First-principles data

1. AgCd₃ in P6̄m2: DFT-r2SCAN rms group velocity of electrons at the Fermi energy 13.71 10⁵ m/s, ω_p,a 7.77 eV, ħω_p,b 7.77 eV, plasma frequency along the c axis 7.72 eV
2. GaZr4Se8 in F-43m: r2SCAN+rVV10 density ρ 5.61 g/cm3, decomposition energy (negative if stable) 53 meV/atom, cohesive energy 5.13 eV atom⁻¹, total DOS at the Fermi energy 0.39 per eV per atom
3. CuTl₂P in R3m: optB86b-vdW volume per atom 24.4 Å³ per atom
4. BaZnOTe in P3m1: evGW0 from r2SCAN evGW0 direct band gap 3.46 eV
5. Mg₆Se₅S in P31m: DFT-r2SCAN magnetization M 0.00 Bohr magnetons per atom
6. CaMgSb₂ in Pnma: DFT-r2SCAN volume per atom 28.0 Å³ per atom
7. praseodymium oxysulfide in P3̄m1: DFT-r2SCAN enthalpy of formation -3.33 eV atom⁻¹; vs experiment: formation enthalpy -1743 kJ/mol (powder, average of compiled experimental values)
8. Sn8Te7Se in R3m: r2SCAN+rVV10 bulk modulus K 37 GPa